[DFT-r2SCAN] Hf4CN2 (I4/mmm, No. 139), B-for-N substitution, 1 in 10: density of electronic states g(E) within roughly 0.4 eV on either side of the Fermi level = 0.411 states/eV per atom
[DFT-PBEsol] NiAs-type CrTe (P63/mmc), (11-20) surface, 8.1 Å film: density of electronic states g(E) within roughly 0.4 eV on either side of the Fermi level = 0.671 states/eV per atom, spin polarization near the Fermi level = 36.58 %, maximum local spin moment = 3.381 μ_B
[LAK] ZrTaWMoAl12 (Pmm2, No. 25): density of electronic states g(E) within roughly 0.4 eV on either side of the Fermi level = 0.240 states/eV per atom
[DFT-PBE] AlB2-type yttrium diboride (P6/mmm, No. 191), neutral missing B atom, under -1% of biaxial strain in the (0001) plane, 36-atom cell: density of electronic states g(E) within roughly 0.4 eV on either side of the Fermi level = 0.352 states/eV per atom
[DFT (LDA)] GeSi2C2Sn (P3m1), Al substituting for Si (next to 4 C), 1 in 8 (remark: doubtful): density of electronic states g(E) within roughly 0.4 eV on either side of the Fermi level = 0.080 states/eV per atom
[DFT-PBEsol] Ag4Cu3Al (Pmm2), Cd substituting for Ag (next to 10 Ag and 2 Cu), 12.5% Cd: density of electronic states g(E) within roughly 0.4 eV on either side of the Fermi level = 0.289 states/eV per atom
[DFT-PBEsol] HfZrTi2Si8 (Cm, No. 8): density of electronic states g(E) within roughly 0.4 eV on either side of the Fermi level = 0.278 states/eV per atom
[DFT-PBE] Ta3NbSi4C8 (P3m1, No. 156), neutral Nb antisite on the Si site (site 2 of 4), 48-atom cell: density of electronic states g(E) within roughly 0.4 eV on either side of the Fermi level = 0.224 states/eV per atom
[r2SCAN+D3(BJ)] NbW2MoSe8 (Pmm2, No. 25), Cl-for-Se substitution (site 1 of 4), 1 in 16: density of electronic states g(E) within roughly 0.4 eV on either side of the Fermi level = 0.287 states/eV per atom
[DFT-r2SCAN] vanadium oxymonochloride, 2D sheet: density of electronic states g(E) within roughly 0.4 eV on either side of the Fermi level = 0.304 states/eV per atom, spin polarization near the Fermi level = 100 %, maximum local spin moment = 1.856 μ_B
[MS2] LaFeNi4 (P-6m2, No. 187): density of electronic states g(E) within roughly 0.4 eV on either side of the Fermi level = 0.745 states/eV per atom, spin polarization near the Fermi level = -51.29 %, maximum local spin moment = 2.737 μ_B; vs experimental value: LaFeNi4 (alloy, P6/mmm): ordered moment = 2.11 μB (for Fe, 20 K, neutron powder diffraction)
[DFT (LDA)] Ru2CoAl3 (Cmmm), neutral Ru vacancy, 24-atom cell (remark: doubtful): density of electronic states g(E) within roughly 0.4 eV on either side of the Fermi level = 0.617 states/eV per atom